Calculated properties

We ran DFT (PBEsol) on the (110) surface of Co5GaAl4 in P4/mmm (8.0 Å film) and found that its E_vac − EF is 4.96 eV.
When a neutral missing yttrium atom in Y₁₂Ni₆Sn in Im3̄ (supercell size: 38 atoms) is calculated with vdW-DF2, the D(E) averaged from about 0.4 eV below to about 0.4 eV above EF is 0.859 states/eV per atom.
We ran r2SCAN meta-GGA on a germanium atom occupying a silicon lattice site (5-fold site) in LaFeSi₂ in Cmcm (1 out of 16) and found that its ΔE_sub is 0.46 eV.
When LaAu₁₀Ag₂ in P1̄ is calculated with SOGGA, the D(E) averaged from about 0.4 eV below to about 0.4 eV above EF is 0.305 states/eV per atom.
We ran PET-OMat-S (machine-learned potential) on Ti₄Ru₂Ir in P1̄ and found that its cell volume per atom is 15.0 Å³ per atom.
When K₂PbSn₂Se₄(010) surface in C2/m (4.2 Å thin film) is calculated with r2SCAN+rVV10 (remark: doubtful: it includes the strain energy of another functional's geometry), the surface energy σ is 0.31 J m⁻².
When a neutral Te-on-Hg antisite (site 2 of 4) in Cd3Hg4ZnTe8 in Pm (32-atom cell, from the pure elements) is calculated with r2SCAN meta-GGA, the ΔEf is 1.59 eV.
We ran HSE06 hybrid DFT on Li₄Sr₄BiSb₃ in I4mm and found that its Voigt–Reuss–Hill shear modulus is 24.96 GPa, its VRH-averaged elastic modulus E is 60.34 GPa, its enthalpy of mixing ΔH_mix from the P4/nmm end members LiSrBi and LiSrSb is 1.297 meV/atom, its Poisson's ratio (Hill) is 0.209, its longitudinal sound speed in the polycrystalline material is 3.801 km s⁻¹ and its transverse acoustic velocity vT in polycrystalline form is 2.306 km s⁻¹.
When a neutral chlorine interstitial in Na₂PbMnCl₆ in R3 (supercell size: 30 atoms) is calculated with r2SCAN+rVV10, the M_tot per cell is 14 Bohr magnetons and the largest atomic spin magnetic moment is 4.527 Bohr magnetons.
We ran MACE-MPA-0 (machine-learned potential) on Mg₄Ag₃Sn in R3̄m and found that its cell volume per atom is 19.7 Å³ per atom.
When a zinc atom occupying an aluminum lattice site in La₆Al₂NO in Fm3̄m (1 out of 8) is calculated with DFT-LDA, the D(E) averaged from about 0.4 eV below to about 0.4 eV above EF is 0.573 states/eV per atom.
We ran r2SCAN meta-GGA on an indium atom occupying a selenium lattice site in plumboselite (Pb₃SeO₅) (1 out of 4) and found that its calculated width of the largest electronic gap close to EF is 1.601 eV and its calculated electronic gap between occupied and empty levels is 0.587 eV.
We ran r2SCAN meta-GGA on Zn substituting for Ta in TaB2 in P-3m1 (1 in 18) and found that its ΔE_sub is 2.67 eV.
When MnFe₂Co₄Pd₂ in P3m1 is calculated with PET-OMat-S (machine-learned potential), the incompressibility is 52 GPa.
We ran HSE06 hybrid DFT on Ta₆Ru₅Rh(110) surface in C2/m (8.1 Å thin film) (remark: doubtful: it includes the strain energy of another functional's geometry) and found that its surface energy σ is 3.33 J m⁻².
We ran r2SCAN+rVV10 on neutral carbon at an interstitial site in Mo₃Ni₂N in P4₁32 (relative to the pure elements, supercell of 24 atoms) (remark: doubtful: it includes the strain energy of another functional's geometry) and found that its ΔEf is 1.80 eV.
When ordered CdS₀.₂Te₀.₈ in Imm2 is calculated with mBEEF, the calculated direct band gap is 1.012 eV.
When ordered Ta₀.₂₅Nb₀.₇₅Sn₂ in P422 is calculated with r2SCAN meta-GGA, the D(E) averaged from about 0.4 eV below to about 0.4 eV above EF is 0.541 states/eV per atom and the enthalpy of mixing ΔH_mix from the I4/mcm end members TaSn₂ and NbSn₂ is -0.761 meV/atom.
We ran DFT (PBEsol) on a (110) film of HfTiMnRh (about 9 Å thick, with Re for the outermost Mn) and found that its average distance from each atom to its closest neighbor is 2.585 angstrom, its height difference Δz between the highest and lowest atoms is 6.874 angstrom and its substituent–host nearest-neighbor distance in the film is 2.522 angstrom.
We ran r2SCAN+SOC on a bismuth atom occupying a ruthenium lattice site in ruthenium dinitride in Pnnm (1 out of 8) and found that its ΔE_sub is 3.29 eV.
We ran DD-r2SCANH on an oxygen atom occupying a nitrogen lattice site (6-fold site) in Ca₃NbN₃ in Cmcm (1 out of 12) (remark: doubtful) and found that its M_tot per cell is 0.000 Bohr magnetons and its largest atomic spin magnetic moment is 0.068 Bohr magnetons.
When MgZr₃Ir₂NiAl₂ in Amm2 is calculated with optB88-vdW (remark: doubtful: it includes the strain energy of another functional's geometry), the E_form is -0.77 eV/atom.
When a neutral missing antimony atom (site 2 of 7) in GaAl₆Sb₇ in R3m (supercell size: 42 atoms) is calculated with DFT-LDA (remark: doubtful), the M_tot per cell is 0.107 Bohr magnetons and the largest atomic spin magnetic moment is 0.034 Bohr magnetons.
We ran DFT (PBEsol) on CdZn₃Se₃Te in P3m1 (remark: without LO-TO splitting) and found that its maximum zone-center phonon frequency (no LO-TO splitting) is 222 cm^-1.
We ran optPBE-vdW on a (112̄0) thin film of NbRuCo (approximately 8 Å thick, with Ni on the outermost Co sites) and found that its E_vac − EF is 4.89 eV.
When AuCu₂Zn in F222 is calculated with r2SCAN meta-GGA, the θD from the mean sound velocity is 253.3 K.
When the (010) surface of TiPtGe2 in Pmc21 (12.9 Å film) is calculated with DFT-LDA, the E_vac − EF is 5.10 eV.
When Y2Fe2Ga in P2/m is calculated with r2SCAN+rVV10, the D(E) averaged from about 0.4 eV below to about 0.4 eV above EF is 0.816 states/eV per atom.
When Fr₂NaAlCl₆(110) surface in Fm3̄m (7.3 Å thin film) is calculated with r2SCAN+rVV10, the E_vac − E_VBM is 6.81 eV.
Experimentally, TbOCl (P4/nmm) has a formation enthalpy of -981.8 kJ/mol (powder, average of published experimental values). When matlockite-type terbium oxychloride is calculated with MACE-MPA-0 (machine-learned potential), the E_form is -3.22 eV/atom.
When In substituting for Si in C54 TiSi2 in Fddd (1 in 24) is calculated with N12, the D(E) averaged from about 0.4 eV below to about 0.4 eV above EF is 0.414 states/eV per atom.
When Nb substituting for W in TiWO5 in Pmm2 (12.5% Nb) is calculated with r2SCAN meta-GGA, the unit cell dimension a is 3.805 angstrom, the unit-cell parameter b is 12.59 angstrom, the unit-cell parameter c is 3.842 angstrom, the average distance from the dopant site to its 6 nearest neighbors is 1.974 angstrom and the relative change in volume per atom is 0.276 %.